SrFe2(P2O7)2 (P-1): theory against experiment

Volume: calculated: PBE+U 12.78 Å³/atom; r2SCAN+U+rVV10 12.05 Å³/atom; r2SCAN+U 12.28 Å³/atom; HSE 12.42 Å³/atom | experiment: 12.15 Å³/atom (298 K, diffraction)